First-principles data

- aluminum arsenide AlAs: RS-DDH computed E_g^dir 2.797 eV; vs measured: smallest direct gap 3.03 eV (zincblende, 300 K, excitonic gap, high impurity content, photoluminescence)
- magnesium thallium iodide MgTlI3 (P2_1/m, monoclinic): rVV10 polycrystalline shear wave velocity 1.128 km s⁻¹, elastic-constant Debye temperature T_D 112.7 K
- Ga3Pt2PdZr3Li3 (Imm2, orthorhombic): MS-B86bl E_form -0.8 eV atom⁻¹
- magnesium platinum silicide Mg2PtSi (P6_3/mmc, hexagonal): r2SCAN+D3(BJ)-ATM E_form -0.7 eV atom⁻¹
- intermetallic Zr3Mo (Cmmm, orthorhombic), in the unit cell of Ta3Mo: HSE06 near-Fermi-level density of states (DOS, window half-width ≈ 0.2 eV) 0.765 states/eV per atom
- NaGaSiO4 (I-4): HSE06 volume 14 A^3/atom
- Ca2YLuCo4Ge4 (C2/m): PET-OMat-S (machine-learned potential) E_form -0.5 eV atom⁻¹
- HfK2TeO6 (Fm-3m, cubic): LDA+U (remark: without LO-TO splitting) ω_max(Γ) 858 cm^-1
- Fe3Ge (Fm-3m), +3% biaxial strain in the (110) plane: LDA net magnetization 1.3 Bohr magnetons per atom; vs measured: unstrained Fe3Ge (Fm-3m): saturation moment per atom 1.323 μB (saturation magnetisation)
- intermetallic YHfAl (P4/nmm, tetragonal): OFR2 volume 24 A^3/atom
- Pb2Sb2O4BrCl (Amm2, orthorhombic), -0.8% strain applied along the [001] axis: r2SCAN maximum distance from Cl to its first-shell neighbors 3.744 angstrom, average strain perpendicular to the loading direction 0.155 %
- scheelite-type BaMoO4 (I41/a): HSE06 computed E_g^dir 5.518 eV; vs measured: band gap 4.43 eV (Urbach fit of absorption edge)
- aluminum gallium titanium oxide Al3GaTiO8 (Cm, monoclinic): PBEsol polycrystalline shear wave velocity 4.722 km s⁻¹, elastic-constant Debye temperature T_D 715.4 K
- Bi2In4SbSe (I-42m, tetragonal): SevenNet-0 (machine-learned potential) volume 38 A^3/atom
- Nb4C2SiSn (P-6m2, hexagonal), in the unit cell of Hf4C2SiSn: r2SCAN bulk resistivity at room temperature 43 μΩ·cm
- NaAuBaTeSe (P2), -0.8% uniaxial strain along [010]: M05-2X computed VBM–CBM gap 5.0 eV
- intermetallic V3Mo2 (I4/mmm, tetragonal), in the unit cell of Ti3Mo2: PBEsol phonon-induced electrical resistivity parallel to the basal plane at room temperature 16.62 μΩ·cm, phonon-limited resistivity along the c axis at room temperature 24.70 μΩ·cm, dimensionless electron–phonon coupling λ_el-ph 0.674, 300 K electron mean free path 4.124 nm
- yttrium gallium aluminum arsenide Y2Ga2Al3As7 (R3m, rhombohedral), in the unit cell of In2Ga2Al3As7: HSE06 computed E_g^dir 1.740 eV
- intermetallic WCu4 (I4/mmm, tetragonal): PBEsol volume 12 A^3/atom
- calcium scandium tin oxide CaSc2SnO6 (R3, rhombohedral): WC computed VBM–CBM gap 3.6 eV
- intermetallic NbIrZn (P-6m2, hexagonal): r2SCAN (remark: without LO-TO splitting) ω_max(Γ) 255 cm^-1
- magnesium telluride MgTe (R3m, rhombohedral): PET-OMAD-S (machine-learned potential) (remark: without LO-TO splitting) ω_max(Γ) 264 cm^-1
- rubidium gold sulfide RbAuS2 (Pmmm, orthorhombic): r2SCAN min. optical phonon freq. at Γ (imag. as negative) 65.82 cm^-1, orientation-averaged phonon thermal conductivity at room temperature 2.949 W m⁻¹ K⁻¹, lattice thermal conductivity (κ_xx + κ_yy + κ_zz)/3 at room temperature with one isotope per element 2.983 W m⁻¹ K⁻¹
- cesium sodium cadmium fluoride Cs2NaCdF6 (Fm-3m, cubic), ε_biax = +1.2% in the (001) plane: PET-MAD-S 1.6 (machine-learned potential) (remark: without LO-TO splitting) ω_max(Γ) 423 cm^-1